Task: estimate the r2SCAN0 result for C7H5P [Pc] (+1% uniaxial strain along [010], other dimensions held) (remark: doubtful: the cell may not be fully relaxed).
Answer: calculated smallest direct gap 5.061 eV

Task: estimate the GW (G0W0@PBE) result for C14H14N4O4 [P-1] (at 1 GPa).
Answer: calculated smallest direct gap 4.120 eV

Q: What does MS1 give for tetragonal ordered AlP₀.₅Sb₀.₅ [I4̄2d] (-2.4% uniaxial strain along [100], other dimensions held)?
A: The calculated smallest direct gap is 1.659 eV.

Task: estimate the HSE06+D3 result for trigonal In₃Se₂S [P3m1] (at 3 GPa).
Answer: calculated smallest direct gap 1.368 eV

Task: estimate the GW (G0W0@PBE) result for trigonal AlGaScN₃ [P3m1].
Answer: calculated smallest direct gap 3.303 eV

Task: estimate the DFT (LDA) result for rhombohedral ordered AlP₀.₇₅As₀.₂₅ [R3m].
Answer: calculated smallest direct gap 2.115 eV

Q: What does DFT-HSE06 give for monoclinic GaTlZnSe₂Te₂ [C2] (on the lattice of ZnInGaSe2Te2)?
A: The calculated smallest direct gap is 1.063 eV and the directional harmonic mean hole mass ⟨1/mh*⟩⁻¹ is 0.212 mₑ.

Q: What does GW (G0W0@r2SCAN) give for tetragonal NbScO₄ [I4₁/a]?
A: The calculated smallest direct gap is 5.299 eV.
In experiments on NbScO4 (monoclinic wolframite-type, P2/c), the band gap is 4.8 eV (powder, UV-vis diffuse reflectance).

Task: estimate the AK13 result for triclinic SrSbS₄ [P1̄] (+1.5% biaxial strain in the (001) plane).
Answer: calculated smallest direct gap 1.576 eV

Q: What does DFT-HSE06 give for monoclinic Ca₂Ge₃O₈ [C2/m]?
A: The calculated smallest direct gap is 5.407 eV.

Q: What does evGW@r2SCAN give for tetragonal Al₂YLaO₆ [P4/mmm]?
A: The calculated smallest direct gap is 6.001 eV.

Task: estimate the DFT-PBEsol result for monoclinic ordered TlAlSe₀.₅S₁.₅ [C2/m].
Answer: calculated smallest direct gap 2.158 eV

Task: estimate the HSE06+D3 result for monoclinic W₃Se₃S₂Te [Cm] (+4.5% shear strain between [100] and [010]).
Answer: calculated smallest direct gap 1.834 eV, median optical transition energy 5.099 eV, strain energy 11.09 meV/atom and τ_shear 3.890 GPa

Task: estimate the HSE06+D3(BJ) result for C22H12S2 [P21] (at 6 GPa).
Answer: calculated smallest direct gap 1.717 eV and directional harmonic mean hole mass ⟨1/mh*⟩⁻¹ 1.599 mₑ

Q: What does rVV10 give for trigonal InSbS₃ [P3m1] (on the lattice of InSbSe3)?
A: The calculated smallest direct gap is 1.001 eV.

Q: What does DD-RSH-CAM give for chalcopyrite AgAlSe2 [I-42d] (+0.5% biaxial strain in the (001) plane)?
A: The calculated smallest direct gap is 2.666 eV.
As measured, unstrained AgAlSe2 (I-42d) has a band gap of 2.55 eV.

Task: estimate the GW (G0W0@HSE06) result for orthorhombic ZnBa₂O₃ [Immm] (-1% uniaxial strain along [100]).
Answer: calculated smallest direct gap 2.367 eV

Task: estimate the HSE06+D3(BJ) result for triclinic C₁₀H₈Br₂Cl₂N₂Pt [P1̄].
Answer: calculated smallest direct gap 3.371 eV

Task: estimate the PBE0 result for tetragonal LuBa₂O₃F [P4/nmm].
Answer: calculated smallest direct gap 5.602 eV

Task: estimate the DFT-PBEsol result for cubic HgKF₃ [Pm3̄m].
Answer: calculated smallest direct gap 3.050 eV

Task: estimate the DFT-HSE06 result for antiperovskite SnSr₃O [Pm3̄m].
Answer: calculated smallest direct gap 0.225 eV

Q: What does DFT-HSE06 give for SrCo2Ga2 [Fddd]?
A: The calculated smallest direct gap is 0.303 eV.

Q: What does sX-LDA give for monoclinic Pb₂Li₂Se₃ [C2/m]?
A: The calculated smallest direct gap is 1.255 eV.

Task: estimate the DFT-HSE06 result for NaLaRuH6 [F-43m].
Answer: calculated smallest direct gap 3.912 eV

Q: What does DFT-HSE06 give for monoclinic TaScO₄ [P2₁] (+1.5% shear strain between [100] and [010])?
A: The calculated smallest direct gap is 4.698 eV.

Task: estimate the M05-2X result for MgPbZn2Se4 [I-42m].
Answer: calculated smallest direct gap 4.740 eV

Q: What does HSEsol give for In5Al3PSb7 [Pmm2] (on the lattice of Ga5Al3PSb7)?
A: The calculated smallest direct gap is 0.901 eV.

Task: estimate the DFT-HSE06 result for rhombohedral Al₂Ga₄InSb₇ [R3m] (-3% biaxial strain in the (0001) plane).
Answer: calculated smallest direct gap 0.737 eV

Q: What does GW (G0W0@r2SCAN) give for tetragonal Nb₂BaLi₂O₇ [I4/mmm] (on the lattice of Li2SrNb2O7)?
A: The calculated smallest direct gap is 3.370 eV.

Q: What does HSE06+D3(BJ) give for C17H10FN3O2 [P-1] (at 4.5 GPa) (remark: doubtful: the cell isn't fully relaxed)?
A: The calculated smallest direct gap is 3.037 eV.

Q: What does DFT-HSE06 give for orthorhombic SiO₂ [P2₁2₁2₁] (+1% biaxial strain in the (001) plane)?
A: The calculated smallest direct gap is 7.359 eV.
In the lab, unstrained SiO2 (P42/mnm) shows an optical gap of 8.75 eV (single crystal, 290 K, optical absorption threshold).

Task: estimate the HSE06+D3 result for triclinic C₁₀H₆Se₂ [P1̄].
Answer: calculated smallest direct gap 3.224 eV and directional harmonic mean hole mass ⟨1/mh*⟩⁻¹ 2.368 mₑ